When ordered ZnS$_{0.5}$Te$_{0.5}$ (No. 156) (uniaxial strain ε = +2% along [11$\bar{2}$0]) is calculated with r²SCAN, the calculated lowest direct bandgap is 0.819 eV.

We ran PBEsol0 on B$_{3}$NP$_{2}$ (No. 44) (+3% strain along [010], no Poisson relaxation) and found that its calculated lowest direct bandgap is 2.444 eV.

We ran HSE06 on YSc2InN4 (Pmm2) (+1% biaxial strain in the (010) plane) and found that its calculated lowest direct bandgap is 1.773 eV.

We ran HSE06 on copper aluminum sulfide (No. 194) (+2.4% strain along [11$\bar{2}$0], no Poisson relaxation) and found that its calculated lowest direct bandgap is 2.744 eV. As measured, unstrained CuAlS2 (I-42d) has a band gap of 3.5 eV (optical absorption and thermoreflectance).

When ordered Sc$_{0.25}$Al$_{0.75}$N (No. 38) (uniaxial strain ε = -0.8% along [010]) is calculated with HSE06, the calculated lowest direct bandgap is 4.391 eV.

We ran r²SCAN on ferroelectric LN (No. 161) ([0001]–[1$\bar{1}$00] shear strain: +1.2%) and found that its calculated lowest direct bandgap is 4.020 eV. When unstrained LiNbO3 (R3c) is measured, the smallest direct gap is 3.8 eV (single crystal, optical absorption).

When silver indium telluride (No. 121) is calculated with evGW0@r2SCAN, the calculated lowest direct bandgap is 1.974 eV. Experimentally, AgInTe2 (I-42d) has a smallest direct gap of 1.12 eV (300 K, absorption).

We ran HSE06 on ordered Mg$_{0.5}$Cd$_{0.5}$S$_{0.5}$Se$_{0.5}$ (No. 156) (under an applied pressure of 4 GPa) and found that its calculated lowest direct bandgap is 2.579 eV.